Calculated properties

1. ordered Rb₀.₅K₀.₅H (P4/mmm, tetragonal): DFT (PBE) low-frequency dielectric constant 9.6
2. Al₄AsN₃ (P4̄3m, cubic): r2SCAN meta-GGA E_f -1.01 eV atom⁻¹
3. In₂GaN₃ (P3m1, trigonal): DFT (PBEsol) a-axis lattice constant 3.417 angstrom, length of lattice vector c 16.75 angstrom, density ρ 6.695 g/cm³, average distance from each atom to its closest neighbor 2.054 angstrom
4. Cu3TaSe2S2 (Cmm2): DFT (PBEsol) (remark: doubtful: it includes the strain energy of another functional's geometry) E_f -0.56 eV atom⁻¹
5. cobaltous chloride (CoCl₂), freestanding sheet, +1.5% uniaxial strain along a shortest lattice vector: DFT (PBEsol) maximum local spin moment 2.465 μ_B, strain energy 0.128 meV/atom, uniaxial membrane stress (negative in compression) 0.168 N/m
6. PbHgS₂ (R3̄m, rhombohedral), at 2 GPa: DFT-LDA relative volume variation -2.472 %
7. HfNbO4 (R-3m), on the lattice of HfTiO4: DFT (PBEsol) density of states within about 0.2 eV of the Fermi energy 0.947 states/eV per atom
8. MnRuNiGe (F4̄3m, cubic): DFT (PBEsol) E_f -0.17 eV atom⁻¹
9. Cu4AlVO6 (F222): DFT (PBE) density of states within about 0.4 eV of the Fermi energy 0.478 states/eV per atom, spin polarization ratio near the Fermi energy 58.36 %, maximum local spin moment 1.086 μ_B
10. O1-NiO2 (P-3m1), +1% biaxial strain in the (0001) plane, other dimensions held: PBE0 theoretical Eg (direct) 3.061 eV
11. TaP (I41md), +3.38% shear strain between [100] and [001]: PET-OMAD-S (machine-learned potential) minimum optical phonon frequency ω_min at the Γ point (imaginary modes negative) 134.0 cm-1
12. MnNiP₂S₆ (C2, monoclinic), +2.4% biaxial strain in the (001) plane, other dimensions held: rev-vdW-DF2 average distance from each atom to its closest neighbor 2.154 angstrom, shortest S–X distance (X in the first shell) 2.060 angstrom, d_max from S to its first coordination shell 2.063 angstrom
13. MnIr₆Ni₅ (P4/mmm, tetragonal): PET-OMat-S (machine-learned potential) mean atomic volume 12.7 A^3/atom
14. TaMoN₂ (P3̄m1, trigonal): MACE-MPA-0 (machine-learned potential) stiffness matrix element C44 141.9 GPa, Voigt-Reuss-Hill Poisson ratio ν_VRH 0.314, longitudinal sound speed in the polycrystalline material 7.017 km s⁻¹, polycrystalline shear wave velocity 3.657 km s⁻¹, Debye temperature ΘD from the average sound velocity 555.9 K
15. zinc telluride (ZnTe) (F4̄3m, cubic): PBE+D3(BJ) mean atomic volume 28.2 A^3/atom [experiment: volume 28.08 Å³/atom (diffraction)]
16. CdAlGaS4 (I-4), -3% biaxial strain in the (110) plane: DFT (PBEsol) length of lattice vector c 9.853 angstrom, density ρ 3.745 g/cm³, average distance from each atom to its closest neighbor 2.294 angstrom, lattice strain perpendicular to the (110) planes 2.255 %